DFT results

1. Sc2SiI2 (R-3m, rhombohedral): HSE06 calculated smallest valence-to-conduction band separation at the same k-point 1.04 eV
2. Li2Sr3Rh7 (R-3m): r²SCAN (remark: the magnetic order is undecided) net spin moment 0.13 μB per atom
3. PtMgF6 (R-3, rhombohedral): r²SCAN hole self-trapping energy 0.76 eV, depth of the hole polaron level 1.78 eV
4. GaInS3 (Cmc21, orthorhombic), P(S): r2SCAN+rVV10 room-temperature spectral width of the acceptor emission 0.38 eV, total Huang-Rhys (HR) factor of the defect centre 18.9
5. MoO5P (P4/n, tetragonal): r²SCAN net spin moment 0.00 μB per atom
6. Sn2Al2Ba (I4/mmm, tetragonal): r²SCAN volume 28.6 Å3/atom
7. Pt/Ni/Ru(0001) surface (T = 150 °C): PBE minimum site-exchange energy with the second layer 0.33 eV, atop M–CO stretch frequency 472 cm-1, desorption temp. 375 K, CO coverage θ 0.25 ML
8. Nb2CAs MAX phase: r²SCAN calculated E_gap 0.00 eV [expt.: band gap = 0 eV (a metal, no gap)]
9. TlInCl6 (C2), (11-1) surface: r2SCAN+rVV10 surface energy γ 0.26 J m-2
10. AlBe3LiO5 (P3m1, trigonal): HSE06 calculated E_gap 9.13 eV
11. SnSe, doped with 10^20 cm⁻³ Na, grown at 700 °C with anion share 1: r2SCAN (remark: in holes, at the solubility limit) log10 of the doping limit per cubic centimeter 20.68
12. WY2O6 (Ccce, orthorhombic): HSE06 calculated E_gap 4.27 eV
13. WLiCsO4 (C2221, orthorhombic): r²SCAN r2SCAN high-frequency relative permittivity 2.44
14. LuRh (Pm-3m), (211) surface: PBE vacuum work function 3.30 eV
15. YTeCl (P21/m, monoclinic): vdW-DF-cx net spin moment 0.00 μB per atom
16. LiZn2AlTe4 (Pnma): r2SCAN+rVV10 formation energy per atom -0.64 eV/atom
17. Cr2ThGe2C (P4/mmm, tetragonal): PBE largest local moment 0.54 Bohr magnetons, saturation magnetisation μ_0M_s 0.00 T, magnitude of the spin polarisation of the Fermi-level density of states 0.0 %, energy advantage of parallel spin alignment over the best alternative arrangement -13 meV per magnetic atom
18. ZnPtCaSi2 (101) (I4mm, tetragonal): r²SCAN surface energy γ 1.12 J m-2
19. TlAsSe2 (P21, monoclinic): r²SCAN formation energy per atom -0.27 eV/atom
20. TiN electrode on a HfO2/SiO2 bilayer (2.1 nm/0.5 nm) with the oxygen plane containing 2 nitrogen, the contact plane containing 4 hafnium and the second plane missing 2 of its atoms: PBE interfacial work of separation 5.61 J m-2
21. 10% SnSe-alloyed SnS:Li (N_Li = 10^17 cm⁻³, T_growth = 400 °C, anion share = 1): HSE (33% exact exchange) defect energies in mass action common logarithm of the number of holes per cubic centimeter 18.63, compensating charge density (log10 of the value in cm⁻³) 12.12
22. InAs: the InAs(110) surface with 1 O and 2 S added, structure 58aa18: PBEsol total energy change from the initial state -0.92 eV
23. SnS, doped with 10^16 cm⁻³ Na, grown at 500 °C with anion share 0: r2SCAN common logarithm of the number of holes per cubic centimeter 19.34, acceptor level above the valence band maximum 0.00141 eV, compensating charge density (log10 of the value in cm⁻³) 14.7, dopant supersaturation -0.883 eV
24. Ca2SbI (R-3m): r²SCAN crystallographic density D_x 3.91 g cm⁻³, decomposition energy ΔE_d (compound minus competing phases) 10 meV per atom, cohesive energy per atom 3.47 eV/atom